evGW0@r2SCAN run on TaIrSi (F-43m, cubic), (001) in-plane biaxial strain of -2.25%, no out-of-plane cell relaxation finished: computed band gap = 1.04 eV
DFT (PBEsol) run on Ba₂CaSiO₅ (P-42m, tetragonal) finished: one-third of the trace of the high-frequency dielectric tensor = 3.593, n∞ (orientational average) = 1.896, refractive index difference ne − no = -0.004
DFT (PBEsol) run on Fe2Co (I4/mmm) finished: frequency of the lowest Γ-point optical mode (negative values denote imaginary frequencies) = 245.1 1/cm
HSE06 hybrid DFT run on SiC (Imm2, orthorhombic) finished: average volume per atom = 11.7 Å3/atom [experimental value: SiC (R3m): volume = 10.33 Å³/atom (diffraction)]
r2SCAN+rVV10 run on Zr6AlGa2N3 (C2/m) finished: N(E) within ~0.4 eV of EF = 0.349 states/eV per atom
r2SCAN meta-GGA run on MgZn₃O₄ (Pm, monoclinic) finished: average volume per atom = 11.8 Å3/atom
PET-OMat-S (machine-learned potential) run on CsOsF6 (R-3), +1.5% uniaxial strain along [1-100] finished: frequency of the lowest Γ-point optical mode (negative values denote imaginary frequencies) = 42.88 1/cm
r2SCAN meta-GGA run on NbNi₂Al (P6₃/mmc, hexagonal) (remark: doubtful) finished: intrinsic resistivity at 300 K = 69.8 uOhm cm
DFT (PBEsol) run on ScZrRuCo (P4mm, tetragonal) finished: Debye temperature from elastic constants = 400.0 K
r2SCAN meta-GGA run on MgZn₂O₃ (P3m1, trigonal), pressurized to 10 GPa finished: unit cell dimension a = 3.164 Å, lattice parameter c = 7.708 Å, ρ = 5.046 g/cc, mean nearest-neighbour distance = 1.930 Å, shortest O nearest-neighbour distance = 1.921 Å, maximum distance from O to its first-shell neighbors = 1.942 Å
r2SCAN meta-GGA run on Cs2SrCaBr6 (Fm-3m) (remark: without LO-TO splitting) finished: top zone-centre optical mode = 211 1/cm
r2SCAN meta-GGA run on SrBa (Pm-3m, cubic) finished: N(E) within ~0.2 eV of EF = 1.487 states/eV per atom, average Fermi velocity = 2.569 10⁵ m/s, polarization-averaged intraband plasma energy = 2.282 eV, direction-averaged ρλ = 32.53 10⁻¹⁶ Ω m²
r2SCAN meta-GGA run on CuAl2-type In₂Cu, sheared by +4.5% between the [001] and [100] axes finished: mean nearest-neighbour distance = 2.744 Å, shortest Cu nearest-neighbour distance = 2.685 Å, maximum distance from Cu to its first-shell neighbors = 2.854 Å
PET-MAD-S 1.6 (machine-learned potential) run on Mg₂RhAlIn₂ (C2/m, monoclinic) finished: polycrystalline shear modulus in the Voigt-Reuss-Hill approximation = 41.46 GPa, isotropic Young's modulus in the Voigt–Reuss–Hill (VRH) scheme = 106.8 GPa, Γ-point frequency of the computational cell's topmost phonon branch = 358.9 1/cm, ν (Hill average) = 0.288, longitudinal sound velocity vl (polycrystalline) = 4.891 km s⁻¹, polycrystalline transverse sound velocity = 2.670 km s⁻¹
r2SCAN+D3(BJ)-ATM run on ilmenite-type ZnSnO₃ finished: average volume per atom = 11.3 Å3/atom
DD-r2SCANH run on ScGaAl₂N₄ (P-42m, tetragonal), -1.5% [001] uniaxial strain finished: computed band gap = 4.80 eV
HSE06+D3(BJ) run on NaTaOCl₄ (C2, monoclinic) finished: computed band gap = 4.07 eV
DFT (PBEsol) run on YInSe₂ (R-3m, rhombohedral) finished: frequency of the lowest Γ-point optical mode (negative values denote imaginary frequencies) = 52.78 1/cm
r2SCAN meta-GGA run on L12 CrPt₃ (Pm-3m, cubic), (001) in-plane biaxial strain of +1.5%, no out-of-plane cell relaxation finished: N(E) within ~0.2 eV of EF = 1.317 states/eV per atom, spin polarization near EF = 49.61 %, largest single-site spin moment (m_max) = 3.260 μ_B, E_strain = 10.31 meV/atom, mean in-plane normal stress in the tension-positive convention = 7.102 GPa [experimental value: unstrained CrPt3 (Pm-3m): ordered moment = 2.88 μB (for Cr, polarized neutron diffraction)]
r2SCAN+SOC run on orthorhombic WP₂, sheared by +6.75% between the [010] and [100] axes finished: N(E) within ~0.2 eV of EF = 0.170 states/eV per atom, E_strain = 28.55 meV/atom, shear stress = 9.114 GPa
r2SCAN meta-GGA run on BeZnSe₂ (I-42d, tetragonal) finished: computed lowest direct bandgap = 3.157 eV
r2SCAN meta-GGA run on In₂BP₃ (Imm2, orthorhombic) finished: computed band gap = 0.52 eV
HSE06+BSE run on Cs3SO4H (P-43m), on the lattice of Cs3SO4F finished: 589 nm refractive index with excitonic contributions included = 1.823
DFT (PBEsol) run on MgTiPtCu (F-43m, cubic), keeping the MgTiPtPd lattice finished: N(E) within ~0.2 eV of EF = 0.826 states/eV per atom, average Fermi velocity = 3.076 10⁵ m/s, polarization-averaged intraband plasma energy = 3.855 eV, direction-averaged ρλ = 11.01 10⁻¹⁶ Ω m²
HSE06 hybrid DFT run on Zr4PtCu (I422) (remark: doubtful: it includes the strain energy of another functional's geometry) finished: ΔHf = -0.45 eV/atom
PET-OMAD-S (machine-learned potential) run on Sc₆AlN₇ (Immm, orthorhombic), (001) in-plane biaxial strain of +1.6%, no out-of-plane cell relaxation (remark: without LO-TO splitting) finished: top zone-centre optical mode = 679 1/cm
DFT (PBEsol) run on BaCaLi2P2 (P-3m1) finished: frequency of the lowest Γ-point optical mode (negative values denote imaginary frequencies) = 81.31 1/cm
rMS-RPBEl run on Mg₃Ga (Pm-3m, cubic) finished: average volume per atom = 21.2 Å3/atom
AK13 run on CsLi₂Sb (Fm-3m, cubic) finished: electron band mass = 0.50 m₀
HSE06 hybrid DFT run on K2CaCdSb2 (P-4m2), +2.4% uniaxial strain along [100] finished: computed lowest direct bandgap = 1.211 eV, E_strain = 2.573 meV/atom, σ_uniaxial (tensile > 0) = 0.970 GPa
MGGAC run on BaTe (P6₃/mmc, hexagonal), pressurized to 1.5 GPa finished: computed band gap = 2.44 eV
HSE06 hybrid DFT run on SrZrF₆ (Fm-3m, cubic) finished: average volume per atom = 21.9 Å3/atom